orthorhombic Cd7SSe6 [Imm2, No. 44] by DFT (PBEsol) → volumetric mass density 5.531 g/cm^3, avg. NN distance rNN 2.605 angstrom, lattice parameter a 4.285 angstrom, lattice constant b 29.98 angstrom, lattice constant c 6.043 angstrom, average Cd-site bond length (4 nearest neighbors) 2.622 angstrom
AlB3N4 [Pmm2], at 4 GPa by optB88-vdW → calculated energy band gap 2.40 eV
tetragonal BaSnO2S [P4/mmm, No. 123] by DFT (PBE) → ΔHf -1.59 eV/atom
trigonal Sn2S3Se [P3m1, No. 156], +0.75% equibiaxial strain in (0001) by PBE+D3(BJ) → average volume per atom 23.6 A^3/atom
cubic Mg4ZrN4 [P-43m, No. 215], under biaxial strain of +1.5% in the (001) plane, other dimensions fixed by TPSS → me* 0.35 m0
tetragonal InSc3N4 [P4/mmm, No. 123], fixed YSc3N4 cell by DFT (PBE) → c33 276.5 GPa, c44 134.7 GPa, Hill-averaged Poisson ratio 0.209, polycrystalline P-wave velocity 7.758 km s⁻¹, polycrystalline transverse sound velocity 4.707 km s⁻¹, θD from the mean sound velocity 668.8 K
trigonal Pb2CdS2Se [P3m1, No. 156] by PET-OMAD-S (machine-learned potential) (remark: without LO-TO splitting) → maximum zone-center phonon frequency (no LO-TO splitting) 227 cm-1
α-cristobalite SiO2 [P43212, No. 96] by hybrid DFT (HSE06) → calculated lowest direct band-gap energy E_dir 7.567 eV; vs lab value: SiO2 (P42/mnm): optical gap 8.75 eV (single crystal, 290 K, optical absorption threshold)
Sn3S2Te3Se, sheet by PW91 (remark: doubtful) → EA 5.33 eV
LaB6 [Pm-3m], +4.5% shear strain between [110] and [001] by rev-vdW-DF2 → density of electronic states g(E) within roughly 0.2 eV on either side of the Fermi level 0.141 states/eV per atom, E_strain 6.112 meV atom⁻¹, τ_shear 4.206 GPa
tetragonal MoGeSi [I4mm, No. 107], under biaxial strain of +2% in the (001) plane, other dimensions fixed by DFT (PBE) (remark: doubtful) → density of electronic states g(E) within roughly 0.2 eV on either side of the Fermi level 0.133 states/eV per atom
orthorhombic InBN2 [Pmm2, No. 25] by optB88-vdW (remark: doubtful) → harmonic mean of the directional hole effective masses 0.500 m0
orthorhombic perovskite BaTiO3, -3% equibiaxial strain in (010) by DFT (r2SCAN) → calculated lowest direct band-gap energy E_dir 3.254 eV; vs lab value: unstrained BaTiO3 (tetragonal, P4mm): smallest direct gap 3.13 eV (single crystal, 298 K, from k^2 extrapolation, optical absorption edge)
tetragonal Nb4CN2 [I4/mmm, No. 139], under biaxial strain of +1.5% in the (001) plane, other dimensions fixed by DFT (PBE) → density of electronic states g(E) within roughly 0.2 eV on either side of the Fermi level 0.482 states/eV per atom, E_strain 10.73 meV atom⁻¹, mean in-plane stress σ∥ (positive = tensile) 9.246 GPa
PtAl [P4/mmm] by DFT (r2SCAN) → density of electronic states g(E) within roughly 0.4 eV on either side of the Fermi level 0.319 states/eV per atom
cubic AgCu2In [F-43m, No. 216] by DFT (PBEsol) → ΔHf 0.06 eV/atom
monoclinic Co4NiPtCu2 [P2/m, No. 10] by PET-OMat-S (machine-learned potential) → average volume per atom 11.8 A^3/atom
hexagonal LaMg2 [P63/mmc, No. 194] by PET-OMat-S (machine-learned potential) → average volume per atom 28.2 A^3/atom; vs lab value: LaMg2 (Fd-3m): volume 28.27 Å³/atom (diffraction)
SnBi2Te4 [R-3m] by rev-vdW-DF2 → calculated energy band gap 0.36 eV
orthorhombic CsPbF2I [Pmmm, No. 47] by DFT (PBE) (remark: doubtful) → harmonic mean of the directional hole effective masses 1.918 m0
CsRbAl2Cl6 [F-43m] by DFT (r2SCAN) → me* 0.41 m0
monoclinic Sn4S3Te5 [Pm, No. 6] by PET-OMat-S (machine-learned potential) (remark: doubtful: it includes the strain energy of another functional's geometry) → ΔHf -0.16 eV/atom
tetragonal PtNi3Al4 [P4/mmm, No. 123] by DFT (PBE) → lattice parameter a 5.896 angstrom, lattice constant c 2.945 angstrom, volumetric mass density 7.770 g/cm^3, avg. NN distance rNN 2.518 angstrom, shortest Pt–X distance (X in the first shell) 2.622 angstrom, maximum distance from Pt to its first-shell neighbors 2.948 angstrom
ZrCoGa4 [Cmcm] by DFT (PBE) → average volume per atom 16.1 A^3/atom